Computed values

r²SCAN gives NiAu4Zn2 [I4/mmm] a formation energy per atom of -0.1 eV atom⁻¹.

r²SCAN predicts that intermetallic SmMgPt [P-62m, hexagonal] has a reflectance trough wavelength of 390 nm and a reflectivity at the dip wavelength of 36 %.

r²SCAN predicts that VMnCAs [P-3m1, trigonal] has a volume scaling exponent of the magnetic moment of 1.86 and a bulk modulus B of 154 GPa.

r²SCAN predicts that Rh2MnAl [Fm-3m] has a modulus of elasticity in shear of 93.8 GPa, a modulus of elasticity in tension of 243 GPa, a Poisson coefficient of 0.30, a density of 8.79 g/cc, a bulk modulus B of 198 GPa and an A^U of 0.48.

r2SCAN+rVV10 predicts that BiSb3S6 [P21/m, monoclinic] has an elastic constant C44 of 12.2 GPa, an elastic constant C55 of 15.1 GPa, an elastic constant C66 of 28.5 GPa, an elastic constant C15 of 9.2 GPa, an elastic constant C25 of 8.9 GPa and an elastic constant C35 of 0.4 GPa.

r²SCAN predicts that Ba2B12H12 [Fm-3] has an interstitial electron count per f.u. of 0.02.

r²SCAN predicts that intermetallic Sr5CaMg6 [Immm, orthorhombic] has an electric field gradient Vzz at Ca of 0.35 ×10²¹ V/m², a η of the EFG at Ca of 0.72, an unsigned quadrupole coupling constant (QCC) of Ca of 0.350 MHz and a frequency of the uppermost Ca NQR line of 0.071 MHz.

r²SCAN predicts that LaCoGe3 (lanthanum cobalt germanide) [I4mm, tetragonal] has a Fermi-level DOS projected onto La 5d orbitals (per eV per La atom) of 0.21, a Fermi-level DOS projected onto La 4f orbitals (per eV per La atom) of 0.099, a Fermi-level DOS projected onto Co 3d orbitals (per eV per Co atom) of 0.63, a Fermi-level DOS projected onto Ge 4s orbitals (per eV per Ge atom) of 0.040 and a Fermi-level DOS projected onto Ge 4p orbitals (per eV per Ge atom) of 0.21.

r²SCAN gives intermetallic ZrTiTaNb [F-43m, cubic] a size of the spin moment per zirconium atom with spin-orbit interaction included of 0.21 μB, a size of the spin moment per titanium atom with spin-orbit interaction included of 1.12 μB, a size of the spin moment per tantalum atom with spin-orbit interaction included of 0.22 μB, a size of the spin moment per niobium atom with spin-orbit interaction included of 0.48 μB and a total spin moment M_spin with spin–orbit coupling (SOC) of 1.49 μB per formula unit.

r²SCAN gives Hf4CuC2 (hafnium copper carbide) [Cmcm, orthorhombic] an avg. Im ε_inter for λ from 800 to 2500 nm of 29.

r2SCAN+rVV10 gives Tl5InO4 (thallium indium oxide) [C2/m, monoclinic] a hole mass along the b-axis of 0.30 m_0, a hole effective mass at 4° from the c axis of 0.59 m_0 and a hole mass 4° off the bc-plane normal of 7.1 m_0.

HSE predicts that AgCuO2 [C2/m] has a calculated Eg of 0.9 eV.

r2SCAN+rVV10 shifted to the HSE06 gap predicts that PuBr2Cl4 [C2/m, monoclinic] has a calculated energy difference ΔE (absorption onset minus band gap) of 0.23 eV, a direct absorption onset at α = 10 μm⁻¹ of 1.41 eV, a direct contribution to the absorption coefficient at 589 nm of 0.090 per μm and a photovoltaic efficiency limit of a 0.5 μm film from direct optical transitions of 19.6 %.

HSE gives CsTlPuSe3 (cesium thallium plutonium selenide) [P21/m, monoclinic] a calculated smallest valence-to-conduction band separation at the same k-point of 0.97 eV.

r²SCAN gives intermetallic MnCo2Pt9 [P4/mmm, tetragonal] a magnetic moment per atom of 0.9 μB per atom.

r2SCAN+rVV10 predicts that MgHg3Se4 [P-43m] has an elastic constant C11 of 61.9 GPa, an elastic constant C12 of 47.5 GPa and an elastic constant C44 of 20.2 GPa.

When Y2Co17 (R-3m) is measured, the saturation magnetisation is 1.26 T (Th2Zn17 type). r²SCAN gives Th2Zn17-type Y2Co17 a saturation magnetization of 1.40 T and a spin polarization P at the Fermi energy of -65 %.

r²SCAN gives intermetallic LaRu2Ga3 [Cmcm, orthorhombic] a density of 8.32 g/cc.

Experimentally, MnPd3 (I4/mmm) has a volume of 14.83 Å³/atom (diffraction). r²SCAN predicts that L12 MnPd3 [Pm-3m] has a volume per atom of 15 Å³/atom.

r²SCAN gives intermetallic TiW2Mn [F-43m, cubic] a real part of the relative permittivity at 633 nm of -5.9 and an imaginary permittivity ε″ at 633 nm of 31.

r2SCAN+rVV10 gives Sn4Se3S [P2/c, monoclinic] a volume per atom of 26 Å³/atom.

r²SCAN gives intermetallic Ti6CoGa2 [P-62m, hexagonal] an electric field gradient Vzz at Co of 10.3 ×10²¹ V/m², a η of the EFG at Co of 0.00, an unsigned quadrupole coupling constant (QCC) of Co of 105 MHz, a frequency of the uppermost Co NQR line of 22.4 MHz, an electric field gradient Vzz at Ga of 9.80 ×10²¹ V/m² and a η of the EFG at Ga of 0.02.

HSE gives C8H8Cl4N4Pt [Cmce] a calculated Eg of 3.5 eV.

r2SCAN+U shifted to the HSE06 gap predicts that MgMn5O8 (magnesium manganese oxide) [I-4m2, tetragonal] has a direct absorption onset at α = 1 μm⁻¹ of 2.83 eV, a calculated energy difference ΔE (absorption onset minus band gap) of 0.06 eV, a direct absorption onset at α = 10 μm⁻¹ of 3.61 eV, a direct contribution to the absorption coefficient at 589 nm of 0.00 per μm and a photovoltaic efficiency limit of a 0.5 μm film from direct optical transitions of 6.1 %.

r²SCAN predicts that BeIn2S4 (beryllium indium sulfide) [I-42m, tetragonal] has an energy above the hull (EAH) of 19 meV atom⁻¹, a cohesive energy Ec of 3.79 eV atom⁻¹ and a density of 3.81 g/cc.

r2SCAN+rVV10 gives C11H6F5NO2 [P-1] an electron mass 16° off the c-axis of 0.84 m_0 and an effective electron mass at 17° to the a* axis of 3.6 m_0.

r2SCAN shifted to the HSE06 gap predicts that InNbTeO5(TeO3) [Pca21, orthorhombic] has a direct absorption onset at α = 1 μm⁻¹ of 4.63 eV, a calculated energy difference ΔE (absorption onset minus band gap) of 0.66 eV, a direct absorption onset at α = 10 μm⁻¹ of 5.04 eV, a direct contribution to the absorption coefficient at 589 nm of 0.00 per μm and a photovoltaic efficiency limit of a 0.5 μm film from direct optical transitions of 0.0 %.

r²SCAN predicts that Pd6Si5 [P21/m] has an elastic constant C11 of 256 GPa, an elastic constant C12 of 142 GPa, an elastic constant C13 of 105 GPa, an elastic constant C22 of 159 GPa, an elastic constant C23 of 137 GPa and an elastic constant C33 of 304 GPa.

r2SCAN+rVV10 shifted to the HSE06 gap gives CsZn2NpCl8 (cesium zinc neptunium chloride) [R-3, rhombohedral] a refractive index in the long-wavelength limit of 1.72, an optical permittivity ε_opt of 2.97, a n(589 nm) of 1.75, a double refraction at long wavelengths of 0.027, a Δn(589 nm) of 0.031 and a νd of 45.

r²SCAN gives CaLaPdGe2 (calcium lanthanum palladium germanide) [C2/m, monoclinic] an imaginary part of the interband dielectric function at 3 eV of 10 and an imaginary part of the interband dielectric function at 5 eV of 7.7.

r²SCAN predicts that IrPd3As8 (iridium palladium arsenide) [R-3, rhombohedral] has a volume per atom of 18 Å³/atom.

r²SCAN predicts that CsFeIO6 [P312, trigonal] has a magnetic moment per atom of 0.0 μB per atom.